Calculated properties

Task: estimate the LDA result for α-Li2IrO3 (C2/m).
Answer: spin moment per Ir atom 0.24 μ_B
Experimentally, it has an ordered moment of 0.4 μB (for Ir, 5.9 K, neutron powder diffraction).

Q: What does HSE06 give for B2 IrZr?
A: The spin moment per Ir atom is 0.38 μ_B.

Task: estimate the BLYP result for IrHo (Pm-3m, cubic) (remark: 4f moments left out).
Answer: spin moment per Ir atom 0.00 μ_B

Task: estimate the PBE0 result for CaIrO3 (Cmcm).
Answer: spin moment per Ir atom 0.48 μ_B

Q: What does optB86b-vdW give for barium iridate (Pm-3m, cubic)?
A: The spin moment per Ir atom is 0.00 μ_B.

Task: estimate the r2SCAN0 result for Na2IrO3 (C2/m).
Answer: spin moment per Ir atom 0.51 μ_B
Experiment gives Na2IrO3 (C2/m) an ordered moment of 0.22 μB (for Ir, zigzag order, neutron diffraction).

Task: estimate the r2SCAN+D3 result for B2 IrLu.
Answer: spin moment per Ir atom 0.00 μ_B